tetragonal ordered Hf<sub>0.5</sub>Zr<sub>0.5</sub>N(110) (space group P4/mmm), 4.5 Å thin film by PBE -> electronic density of states near the Fermi level (within about 0.2 eV) 0.471 states/eV per atom
β-Ga2Se3 (space group Cc), (010) surface, 5.8 Å film by PBEsol -> valence band maximum below the vacuum level 5.5 eV
orthorhombic HfSnO<sub>4</sub>(100) (space group Cmmm), 13.5 Å thin film by PBEsol -> conduction band minimum below the vacuum level 6.0 eV
wurtzite MgTe (space group P63mc), (10-10) surface, 4.0 Å film by SCAN -> conduction band minimum below the vacuum level 2.6 eV
orthorhombic ordered MoSe<sub>1.5</sub>Te<sub>0.5</sub> (space group Pmc2<sub>1</sub>) by GLLB-SC (remark: doubtful) -> CBM effective mass 0.52 m0
monoclinic NaCrF<sub>4</sub> (space group P2/m) by MACE-MPA-0+D3(BJ) (machine-learned potential) -> V/N 13 A^3/atom [experimental value: NaCrF4 (P21/c): volume 12.66 Å³/atom (diffraction)]
Li2BaSrB6S12 (space group P1) by PBE+D3 -> V/N 21 A^3/atom
rhombohedral LiHf<sub>2</sub>Rh<sub>4</sub>In (space group R-3m) by PBEsol -> unit-cell edge length a 4.438 Å, lattice constant c 21.80 Å